{"compound": "Al7Ga2P3As6", "space_group": "Cm", "system": "-3% uniaxial strain along [100]", "method": "DFT-LDA", "calculated Eg (direct) [eV]": 1.479}
{"compound": "iron palladium (FePd)", "space_group": "Pm-3m", "method": "AM05", "remark": "not the ground state", "electronic density of states near the Fermi level (within about 0.2 eV) [states/eV per atom]": 1.537, "Fermi velocity averaged over the Fermi surface [10⁵ m/s]": 2.653, "spin polarisation in the vicinity of the Fermi level [%]": -84.18, "max. atomic spin moment ms [μ_B]": 3.036, "measured": "FePd (CuAu (L1_0) type, ordered, P4/mmm): ordered moment 2.9 μB (for Fe, extrapolated to 0 K, neutron diffraction and magnetization)"}
{"compound": "CuPt-ordered InAlP2", "space_group": "R3m", "method": "DFT (PBEsol)", "calculated electronic band gap [eV]": 1.27, "measured": "Al0.5In0.5P (alloy, F-43m): smallest direct gap 2.69 eV (film, 5 K)"}
{"compound": "Mg3P2", "space_group": "P-3m1", "method": "PW91", "frequency of the lowest Γ-point optical mode (negative values denote imaginary frequencies) [cm⁻¹]": 168.0}
{"compound": "YAuTi2O6", "space_group": "Pmn21", "method": "HSE06 hybrid DFT", "calculated Eg (direct) [eV]": 2.660}
{"compound": "Sn2Ge3Se2Te3", "space_group": "Cm", "system": "biaxially strained by +3% in the (001) plane", "method": "PET-OMAD-S (machine-learned potential)", "cell volume per atom [Å^3/atom]": 27.9}
{"compound": "hexagonal close-packed ruthenium metal", "system": "biaxially strained by -1.5% in the (10-10) plane", "method": "DFT (PBEsol)", "cell volume per atom [Å^3/atom]": 13.0, "measured": "unstrained Ru (P63/mmc): volume 13.55 Å³/atom (diffraction)"}
{"compound": "NbW3S8", "space_group": "P-6m2", "system": "biaxially strained by +1.2% in the (0001) plane", "method": "PBE+D3(BJ)", "E_strain [meV atom⁻¹]": 4.223, "average in-plane stress (tensile positive) [GPa]": 3.286}